DFT results

fluorite-type strontium dichloride (space group Fm-3m, No. 225); B3LYP; E_f: -2.77 eV/atom [observed: formation enthalpy = -828.9 kJ/mol, or -2.864 eV/atom (cubic, 298 K)]
hcp rhenium (space group P63/mmc, No. 194); PBEsol, at 300 K with vibrations, on the crystal relaxed again in that; mean atomic volume: 14.6 Å^3/atom [observed: volume = 14.71 Å³/atom (diffraction)]
tetragonal BaC2 (space group I4/mmm); rev-vdW-DF2; a: 4.338 Å; c-axis length: 7.207 Å [observed: a = 4.396, c = 7.109 Å (tetragonal, CaC2 type)]
Heusler SnCuRh2; OFR2; E_f: -0.33 eV/atom
B1 rubidium fluoride; HSEsol; rigidity modulus μ of the isotropic aggregate: 15.0 GPa; E_iso: 38.6 GPa; isotropic Poisson ratio ν: 0.289; elastic constant C11: 63.0 GPa; elastic constant C12: 14.2 GPa; elastic constant C13: 14.2 GPa [observed: shear modulus = 13 GPa (rocksalt), Young's modulus = 33.35 GPa (NaCl structure, polycrystal, 298 K, Voigt-Reuss-Hill average of single-crystal constants, from single-crystal elastic constants), Poisson's ratio = 0.299 (rock salt, 295 K, Hill average of single-crystal constants, ultrasonic pulse), C11 = 55.2 GPa (NaCl type, single crystal, 298 K), C12 = 14.49 GPa (NaCl type, single crystal, 300 K, adiabatic)]
cubic Sc2O3 (space group Ia-3); r2SCAN+D3; B_0: 186 GPa [observed: bulk modulus = 154 GPa]
vacancy-ordered double perovskite Cs2TeBr6 (space group Fm-3m), on the r2SCAN+rVV10 structure; mTASK; calculated bandgap: 2.80 eV [observed: optical gap = 2.68 eV (powder, UV-visible absorption)]
Na2Ta4O11 (space group R-3c); HSEsol; E_f: -2.91 eV/atom
MoAg2I4O14 (space group C2/c, No. 15); r2SCAN; a: 12.571 Å; lattice parameter b: 5.702 Å; c-axis length: 17.516 Å; unit-cell angle β: 99.07 degrees
Mn3Ta2O8 (space group I41/a); r2SCAN+D4; Mn spin moment: 4.21 μB
Zn3P2S8 (space group P-4n2, No. 118); r2SCAN-L; E_f: -0.54 eV/atom
BaSi2O5 (barium disilicate) (space group Pnma, No. 62); r2SCANh; E_f: -3.20 eV/atom [observed: formation enthalpy = -609 kcal/mol (298 K)]
tongbaite (trichromium dicarbide); SCAN; B_0: 244 GPa [observed: bulk modulus = 319 GPa (polycrystal, ultrasonic interferometry)]
SnVFe2 (space group Fm-3m, No. 225); AM05; Fe spin moment: 1.18 μB; V spin moment: 0.00 μB
PtSe2 (platinum(IV) selenide) (space group P-3m1, No. 164); r2SCANh; mean atomic volume: 23.4 Å^3/atom [observed: volume = 20.18 Å³/atom (diffraction)]
demicheleite-(Cl) (bismuth thiochloride); B3LYP (remark: it relaxed far from the starting structure); calculated bandgap: 3.00 eV [observed: band gap = 1.9 eV (powder)]